DFT results

Formula, Symmetry, Functional, Volume per atom [Å^3/atom], experiment
Ti-Au-Ga-Al compound Ti4AuGa2Al9, I4/mmm, DFT-r2SCAN, 15.4, -
TiSi39C40, Cm, DFT-r2SCAN, 10.4, -
As2S3, Ia-3, r²SCAN+rVV10, 24.3, As2S3 (P21/c): volume = 23.14 Å³/atom (diffraction)
Ti-Ni compound TiNi, I4_1/amd, DFT-r2SCAN, 13.8, TiNi (P21/m): volume = 13.73 Å³/atom (diffraction)
Li-Cu compound Li3Cu, Fm-3m, DFT-PBEsol, 14.7, -
sodium copper oxide (Na3CuO2), Ibam, DFT-r2SCAN, 13.4, -
Bi12TiO20, I23, DFT-r2SCAN, 16.2, "volume = 16.09 Å³/atom (293 K, diffraction)"
AgCdZnTe3, C2/m, r²SCAN+rVV10, 29.9, -